Simulation summary

- Mn₃Co₃SiAs₂ [P6̄2m]: PBE volume 12.6 Å³ per atom
- LiFeCrF₆ [P4₂nm]: PBE volume 11.5 Å³ per atom
- CoAsS₆ [P6₃]: PBE volume 23.3 Å³ per atom
- cubic perovskite TlNiF₃: r2SCAN volume 13.6 Å³ per atom
- TiNiGa [P6₃/mmc]: r2SCAN volume 13.7 Å³ per atom [experiment: TiNiGa (P-62m): volume = 14.08 Å³/atom (diffraction)]
- MnCN₂ [R3̄m]: r2SCAN+rVV10 volume 11.2 Å³ per atom
- MoCl₅ [Pnna]: r2SCAN+U+rVV10 volume 24.7 Å³ per atom [experiment: MoCl5 (C2/m): volume = 25.90 Å³/atom (diffraction)]
- LiLa2TaO6 [R-3]: HSE06 volume 12.7 Å³ per atom
- Ba₃InSe₄Cl [I4/mcm]: r2SCAN volume 31.3 Å³ per atom [experiment: volume = 30.39 Å³/atom (153 K, diffraction)]
- NaTa(BO₃)₂ [R3̄]: HSE06 volume 11.2 Å³ per atom
- CuFeInO₄ [Cm]: r2SCAN+U volume 11.7 Å³ per atom
- GeAs₂O₄F₂ [P1]: PBE volume 20.2 Å³ per atom
- Sr₂PbI₆ [R3̄m]: r2SCAN+rVV10 volume 44.3 Å³ per atom
- Sc₂GaAl [Cmcm]: r2SCAN volume 19.4 Å³ per atom
- Li2BaAs2 [I4/mmm]: PBE volume 22.2 Å³ per atom
- Li3Fe(O2)3 [R-3]: r2SCAN+U volume 10.3 Å³ per atom
- LiCaYF₆ [P3]: r2SCAN volume 11.4 Å³ per atom
- corundum-type Ti2O3 [R-3c]: r2SCAN+rVV10 volume 10.2 Å³ per atom [experiment: volume = 10.44 Å³/atom (diffraction)]
- NpTa₂O₆ [P4/mmm]: r2SCAN volume 13.8 Å³ per atom
- CaNbN₂ [R3̄m]: r2SCAN+rVV10 volume 12.0 Å³ per atom
- CoOsTaO6 [P42nm]: r2SCAN volume 11.0 Å³ per atom
- LaTcGe [P4/nmm]: r2SCAN volume 22.7 Å³ per atom
- Tl₂NiCoCl₆ [P2/m]: r2SCAN+U+rVV10 volume 23.6 Å³ per atom
- MnPtSe₃ [R3̄]: r2SCAN+rVV10 volume 20.9 Å³ per atom